HSE06@PBE run on ordered Sn0.25Ge0.5Si0.25O2 (Imm2), at a pressure of 12 GPa finished: theoretical lowest direct band-gap energy E_dir = 4.309 eV
GFN1-xTB (tight binding) run on zinc-blende SiC, -0.5% (111) biaxial strain finished: theoretical lowest direct band-gap energy E_dir = 3.815 eV [measured: unstrained SiC (3C, F-43m): smallest direct gap = 5.8 eV (X5v-X1c critical point transition, assigned with band calculation, reflectivity)]
GW (G0W0 from PBE) run on Ga2AlAs3 (gallium aluminum arsenide) (Imm2) finished: theoretical lowest direct band-gap energy E_dir = 1.484 eV
DFT-HSE06 run on ordered In0.5Ga0.5As (P3m1) finished: theoretical lowest direct band-gap energy E_dir = 0.194 eV [measured: In0.5Ga0.5As (alloy, F-43m): band gap = 0.75 eV]
DFT (LDA) run on InAlS3 (Cm) finished: theoretical lowest direct band-gap energy E_dir = 1.776 eV
HSE06@PBE run on Ca4PBiO (I4mm), +0.5% (100) biaxial strain finished: theoretical lowest direct band-gap energy E_dir = 2.041 eV
HSEsol run on KRbCd2O3 (potassium rubidium cadmium oxide) (R-3m) finished: theoretical lowest direct band-gap energy E_dir = 0.836 eV
mBJ run on YAl2GaN4 (yttrium aluminum gallium nitride) (Cmmm) finished: theoretical lowest direct band-gap energy E_dir = 2.984 eV
mBJ run on CuGaSeTe (Cc) finished: theoretical lowest direct band-gap energy E_dir = 0.827 eV [measured: CuGaSeTe (I-42d): band gap = 1.5 eV (film, optical transmittance and reflectance)]
RPBE run on ordered Hf0.4Zr0.6O2 (R-3m), +3% (0001) biaxial strain finished: theoretical lowest direct band-gap energy E_dir = 3.747 eV
DFT-PBEsol run on Ag3AsSe3 (R3c), at 3 GPa finished: theoretical lowest direct band-gap energy E_dir = 0.768 eV
HSE03 run on Mg2SnBr6 (magnesium tin bromide), two-dimensional structure, +0.8% equibiaxial in-plane strain finished: theoretical lowest direct band-gap energy E_dir = 3.807 eV